With PET-MAD-S 1.6 (machine-learned potential), we obtain for RbK3I4Br2Cl2 (P1) a formation energy of -1.52 eV/atom. Calculations on YP5 (yttrium pentaphosphide) (P21/m) (-1.6% axial strain in the [010] direction) with MACE-MPA-0 (machine-learned potential) yield a lowest optical phonon at the zone centre (negative if imaginary) of 88.67 cm⁻¹. Calculations on Sr2Au (Pnnm) (under biaxial strain of -1.2% in the (010) plane) with PET-MAD-S 1.6 (machine-learned potential) yield a volume of 40.9 Å³/atom. Calculations on K2Mg2AsP (P21/m) ((2,2) superlattice) with DFT (PBEsol) yield a shear modulus (Hill average) of 20.30 GPa, a Young's modulus (Hill average) of 49.84 GPa, a Poisson's ratio (Hill average) of 0.228, a longitudinal speed of sound in a polycrystal of 4.770 km/s, a transverse speed of sound in a polycrystal of 2.833 km/s and an elastic Debye temperature of 317.5 K. Calculations on AuGaSTe (Cc) with MACE-MPA-0+D3(BJ) (machine-learned potential) yield a shear modulus (Hill average) of 14.73 GPa, a Young's modulus (Hill average) of 38.21 GPa, a Poisson's ratio (Hill average) of 0.297, a longitudinal speed of sound in a polycrystal of 2.676 km/s, a transverse speed of sound in a polycrystal of 1.439 km/s and an elastic Debye temperature of 163.9 K. With hybrid DFT (HSE06), we obtain for Mg3Hf2TiIr3Al3 (Imm2) (+0.75% biaxial strain in the (001) plane) a calculated smallest direct gap of 1.774 eV. With DFT (PBEsol), we obtain for Al3As2Sb (P31m) a lowest optical phonon at the zone centre (negative if imaginary) of 56.96 cm⁻¹. With DFT-LDA, we obtain for HfIr3 (Pm-3m) ([001], [110] shear strain component = +0.75%) a calculated band gap of 0.00 eV. Calculations on MgCdGe2Bi4 (I-4) with DFT (PBEsol) yield a volume of 34.1 Å³/atom. Calculations on Hg4ZnS3Se2 (R3m) with Stillinger-Weber (force field) yield a lowest optical phonon at the zone centre (negative if imaginary) of 30.41 cm⁻¹. With LMBJ, we obtain for LiYTe2 (R-3m) a hole mass (harmonic mean over directions) of 0.426 m_e. Calculations on RuRhPt2 (P4/mmm) with PET-OMAD-S (machine-learned potential) (remark: without LO-TO splitting) yield a highest zone-center phonon of 217 cm-1. With DFT (PBEsol), we obtain for Si6C4SnGe (Cm) a volume of 14.6 Å³/atom. With PET-OMat-S (machine-learned potential), we obtain for L12 Ag3In (remark: without LO-TO splitting) a highest zone-center phonon of 138 cm-1. Calculations on Mg2Cd2HgSeTe4 (Cm) with DFT (r2SCAN) yield a volume of 33.3 Å³/atom. As measured, GaN (P63mc) has a highest zone-centre phonon of 692 cm⁻¹ (300 K, inelastic x-ray scattering). Calculations on hexagonal gallium nitride with DFT-LDA (remark: without LO-TO splitting) yield a highest zone-center phonon of 697 cm-1. Calculations on CaIrRhO6 (P312) (fixed BaIrRhO6 cell) with MACE-MPA-0 (machine-learned potential) (remark: without LO-TO splitting) yield a highest zone-center phonon of 565 cm-1. With rev-vdW-DF2, we obtain for V6IrNi (Pm-3) a volume of 13.0 Å³/atom. With hybrid DFT (HSE06), we obtain for HfNbGe2 (Imm2) a lowest optical phonon at the zone centre (negative if imaginary) of 64.00 cm⁻¹. With DFT (r2SCAN), we obtain for Cs2GeCl5Br (I4mm) (-0.8% axial strain in the [110] direction) a lowest optical phonon at the zone centre (negative if imaginary) of 47.87 cm⁻¹. With DFT (PBEsol), we obtain for ScAl2N3 (Imm2) a volume of 11.6 Å³/atom. With DFT (r2SCAN), we obtain for NaCaLuH6 (P-6) (-0.5% biaxial strain in the (0001) plane) a lowest optical phonon at the zone centre (negative if imaginary) of 46.33 cm⁻¹, a mean electronic relative permittivity of 4.211, a long-wavelength refractive index (mean over directions) of 2.052 and a birefringence (extraordinary less ordinary index) of 0.036. Calculations on AgGaSeTe (Cc) (external pressure of 6 GPa) with MACE-MPA-0 (machine-learned potential) (remark: doubtful: this method may have relaxed the cell to another structure than the given one) yield a volume of 24.9 Å³/atom. With HISS, we obtain for TiNbMo4 (P-3m1) a bulk modulus of 244 GPa.